DFT results

Q: What does DFT (r2SCAN) give for ZnMn2F6 (P42/mnm)?
A: The computed minimum direct band gap is 2.86 eV.

Task: estimate the DFT (r2SCAN) result for HoCu2Ge2 (I4/mmm) (remark: 4f levels left out).
Answer: computed band gap Eg 0.00 eV

Q: What does DFT-PBE give for Sr2OsH6 (Fm-3m)?
A: The net magnetization is 0.00 μ_B/atom.

Q: What does r2SCAN+U give for FeNiBi₂O₆ (Pc)?
A: The E_hull (compound itself excluded from the hull) is 74 meV/atom.

Q: What does DFT (r2SCAN) give for Li₂O (Cmcm)?
A: The volume per atom is 8.4 Å^3/atom.
In experiments on Li2O (Fm-3m), the volume is 8.23 Å³/atom (diffraction).

Q: What does DFT-PBE give for Fe₂Na₃SbO₆ (C2/m)?
A: The computed band gap Eg is 0.00 eV.

Task: estimate the hybrid DFT (HSE06) result for Au3Mo3Se7I7 (R3).
Answer: computed band gap Eg 2.62 eV

Task: estimate the r2SCAN+U result for CoAsO₄ (Cmcm).
Answer: max. atomic moment 2.98 μB, volume magnetization μ0M 0.00 T and lowest energy among non-FM spin configurations, referenced to FM -25 meV per magnetic atom